compound & space group & functional & volume [Å³ per atom] & observed \\
\hline
6R-CaGe$_2$ & - & DFT-r2SCAN & 23.4 & - \\
tetragonal PbBi$_2$Ta$_2$O$_9$ & - & DFT-r2SCAN & 13.5 & - \\
CsOsCl$_3$ & P6$_3$/mmc, hexagonal & DFT-r2SCAN & 27.6 & - \\
Ca$_2$ZnAl$_3$ & R$\bar{3}$m, rhombohedral & DFT-PBEsol & 20.4 & - \\
Sc$_2$Zr$_3$Si$_3$ & P6$_3$/mcm, hexagonal & DFT-PBEsol & 18.6 & - \\
Na$_2$Zn$_3$SnAs$_4$ & Cm, monoclinic & DFT-r2SCAN & 22.5 & - \\
Tl$_4$PbO$_3$ & R$\bar{3}$m, rhombohedral & optB86b-vdW & 22.0 & - \\
BeNiF6 & R-3 & r2SCAN+U & 9.2 & - \\
Sr$_2$P$_2$Se$_6$ & P2$_1$/c, monoclinic & r2SCAN+rVV10 & 26.7 & volume = 26.68 Å³/atom (diffraction) \\
Na2Ca(CO3)2 & P1 & DFT-r2SCAN & 12.1 & Na2Ca(CO3)2 (Pbca): volume = 12.20 Å³/atom (296 K, diffraction) \\
NaPd3HgS2 & R-3m & DFT-r2SCAN & 20.7 & - \\
CaBiI & P2$_1$/m, monoclinic & r2SCAN+rVV10 & 32.5 & - \\
Hg$_3$Ge$_3$Si$_5$O$_{17}$ & P1, triclinic & DFT-r2SCAN & 17.6 & - \\
PbHgF4 & P4/mmm & DFT-r2SCAN & 15.6 & - \\
PbInNbS$_2$ & Amm2, orthorhombic & DFT-PBEsol & 22.1 & - \\
ordered AgBr$_{0.5}$Cl$_{0.5}$ & P4mm, tetragonal & vdW-DF-cx & 21.9 & - \\